Computed values

formula	space group	system	method	computed band gap [eV]	measured
KTlIn2Se4	P4/mcc	-	r2SCAN+rVV10	2.2	-
Ti4Fe5Sb4	P-43m	-	r²SCAN	0.0	-
AcWN3	R3c	-	HSE06	1.8	-
zinc peroxide (ZnO2)	Pa-3	-	PBEsol	2.2	ZnO2 (Pa-3): band gap 4.6 eV (nanostructure, optical absorption)
Ag3VO4	I-42m	-	HSE06	2.0	-
SnNb2O6	R3	-	HSE06	3.6	SnNb2O6 (C2/c): band gap 2.4 eV
RbSrAuTe	P4/mmm	-	HSE06	2.3	-
CsAsO3	Pbcm	-	DD-r2SCANH with spin-orbit coupling	7.2	-
NaBaSnTaO6	F-43m	-	HSE06	5.5	-
Ba5Bi2O2	Pnma	-	HSE06	1.5	-
LiGdAg3Ir3(SO4)8	P-1	-	HSE06	3.6	-
Ir2SbP3	P21	-	HSE06	1.2	-
Li4CaZn	Cmmm	-	r²SCAN	0.0	-
chalcopyrite lithium gallium telluride	-	-	DD-RSH-CAM with spin-orbit coupling	2.7	band gap 2.41 eV (chalcopyrite, single crystal, 298 K)
Hg3ZnS4	I-42m	-	an optimally tuned hybrid with spin-orbit coupling	1.1	-
NaSr2Zr5Zn14	R3m	-	r2SCAN+rVV10	0.0	-
BaLaAlO4	P2_12_12_1	-	HSE06	6.1	-
ZnAl2GeN4	I-42m	-	HSE06	4.2	-
Cs2RbAl2AsSe3	P212121	-	HSE06	2.5	-
In3N	Pm-3m	-	HSE06	0.0	-
MgInAlSnSb4	P222	-	HSE06	0.3	-
RbNbO3	P42/m	-	HSE06	4.2	-
TiSn4Ge3O12	P-1	-	r²SCAN	1.8	-
Ca5Mg4N6	C2/m	-	HSE06	2.9	-
Ca2YAgAsBr5	P-3m1	-	r2SCAN+rVV10	1.9	-
Pb2Sc5Zr2N6	I4/mmm	-	r2SCAN+rVV10	0.0	-
Sn2(BF4)F3	Pnma	spin polarization neglected	r2SCAN+rVV10	4.7	-
Mg4PoSe3	P-3m1	-	r²SCAN	0.7	-
Zn2Al3Sb3Te2	C2	-	DD-r2SCANH with spin-orbit coupling	2.0	-
HgCd3S4	P-43m	-	HSE06	1.7	-
Ba2FeS4	P-1	-	HSE06	2.4	-
MnTi3GeO10	C2/m	-	r2SCAN+U	1.3	-